Calculated properties

1. fluorite-type PtSn₂: LDA cell volume per atom 22.0 Å³/atom [measured: volume = 22.19 Å³/atom (diffraction)]
2. indium gallium oxide (InGaO₃) in R3c: PBEsol cell parameter a 5.261 angstrom, unit-cell edge length c 13.80 angstrom, theoretical density 7.003 g/cm³, ⟨dNN⟩ 1.978 angstrom, Ga–neighbour distance averaged over the 6 closest atoms 2.023 angstrom
3. WC-type VN in P6̄m2, (112̄0) facet, 8.2 Å slab: PBEsol density of states N(E) averaged over approximately EF ± 0.2 eV 0.655 states/eV per atom
4. ordered In₀.₅Ga₀.₅As₀.₅Sb₀.₅ in P3m1, Sn dopant on a Sb site, 25% Sn-doped, at a (0001) biaxial strain of +0.5% (ordered structure's axes): PBEsol density of states N(E) averaged over approximately EF ± 0.4 eV 0.194 states/eV per atom
5. thorium germanide (ThGe₂) in I4₁/amd, (1 1 0) facet, 5.7 Å slab: r2SCAN ⟨dNN⟩ 2.657 angstrom, slab thickness between the outermost nuclei 3.968 angstrom, shortest interatomic contact 2.471 angstrom
6. shandite-type Ni₃Sn₂S₂ in R3̄m, Cl dopant on a S site, 1 out of 8: PBEsol (remark: doubtful) density of states N(E) averaged over approximately EF ± 0.4 eV 0.452 states/eV per atom
7. alpha-quartz GeO₂ in P3₂21, (0001) facet, 9.6 Å slab: SevenNet-0 (machine-learned potential) surface formation energy 0.52 J/m²
8. intermetallic MgW in Cmmm, (1 0 0) facet, 6.7 Å slab: PBE ⟨dNN⟩ 2.683 angstrom, slab thickness between the outermost nuclei 5.527 angstrom, shortest interatomic contact 2.576 angstrom
9. Pb2SeSO6, sheet: r2SCAN (remark: doubtful) E_vac − E_VBM 5.97 eV
10. BeGePAs in R3m, (112̄0) facet, 5.7 Å slab: LDA electron work function 5.59 eV
11. kyanite (Al₂SiO₅): PBEsol formation energy per atom -3.05 eV atom⁻¹ [measured: formation enthalpy = -2591.7 kJ/mol (kyanite, 298.15 K)]
12. intermetallic Al₂MnCu in P4/mmm, (1 1 0) facet, 6.0 Å slab: PBEsol calculated E_gap 0.00 eV
13. intermetallic IrRh₂Al₃ in Cmmm, neutral antisite Rh on the Al sublattice (next to 2 Ir and 6 Rh), 24 atoms/cell: r2SCAN density of states N(E) averaged over approximately EF ± 0.4 eV 0.337 states/eV per atom
14. 1T-TiSe2 in P-3m1: LDA density of states N(E) averaged over approximately EF ± 0.4 eV 0.336 states/eV per atom
15. calcium magnesium hafnium phosphide (CaMgHf₂P₄) in P4/mmm, neutral Ca self-interstitial, 32 atoms/cell: PBE maximum host-atom displacement 2.184 angstrom
16. lautite (CuAsS) in Pnma, (0 0 1) facet, 10.7 Å slab: RPBE (remark: doubtful: it includes the strain energy of another functional's geometry) surface formation energy 0.73 J/m²
17. Li₂MnFeV₂O₈ in C2/m, neutral O vacancy (next to 1 Li, 1 Mn and 1 V), 42 atoms/cell: PBEsol average nearest-neighbor outward relaxation at the defect site 0.048 angstrom, maximum host-atom displacement 0.120 angstrom
18. SnSiO4 in P-421m, neutral Sn-on-Si antisite, 24-atom cell, from the pure elements: PBEsol+D3 (remark: doubtful: it includes the strain energy of another functional's geometry) formation enthalpy 3.23 eV
19. ordered Al₀.₂₅In₀.₇₅Sb in Pm3̄m: PBEsol cell volume per atom 26.5 Å³/atom
20. HfSnGeSiO₈ in Pmmm: PBEsol cell volume per atom 10.6 Å³/atom
21. BaSnF4 in P4/nmm, sheet, 1 layer: PBE+D3(BJ) cleavage energy Ecl 0.27 J/m²
22. δ′-NbN, neutral Nb vacancy, supercell of 36 atoms, under nitrogen-rich conditions: PBE formation enthalpy -0.30 eV
23. SnGe₂O₆ in C2/c, vanadium dopant on a Sn site, 1 out of 4: PBE0+D3(BJ)-ATM (remark: doubtful) calculated widest DOS gap near the Fermi level EF 3.778 eV
24. boron carbide (B₁₃C₂), neutral B vacancy (next to 2 C), 30 atoms/cell: LDA density of states N(E) averaged over approximately EF ± 0.4 eV 0.139 states/eV per atom